Simulation summary

GGA-PBEsol gives PBr$_{5}$ (phosphorus pentabromide) (space group Pbcm, No. 57) an a of 5.874 Å, a b-axis lattice constant of 17.62 Å, a unit-cell edge length c of 8.407 Å, a density of 3.285 g cm⁻³, a mean NN distance of 2.324 Å and a shortest interatomic distance of 2.188 Å. Measurements on it find a = 5.62, b = 16.91, c = 8.29 Å (diffraction, on the paper's own axes) and a density of 3.6 g/cm³.
r2SCAN+D3(BJ) predicts that ordered HfSe$_{1.5}$Te$_{0.5}$ (space group P2/m, No. 10) has an a of 6.579 Å, a b-axis lattice constant of 3.795 Å and a unit-cell edge length c of 12.88 Å.
r²SCAN gives Ga substituting for Ge (next to 5 Ni and 4 Pt) in PtNi3Ge2 (space group P4mm) (12.5% Ga) an a of 3.560 Å, a unit-cell edge length c of 6.109 Å, an average bond length at the dopant site (9 nearest neighbors) of 2.491 Å and a volume change per atom of -0.263 %.
r²SCAN predicts that Ca substituting for Sr in Sr3Ni4Cu4 (space group I-42m) (1 in 9) has an a of 7.356 Å, a unit-cell edge length c of 7.386 Å, an average bond length at the dopant site (8 nearest neighbors) of 3.012 Å and a volume change per atom of -0.844 %.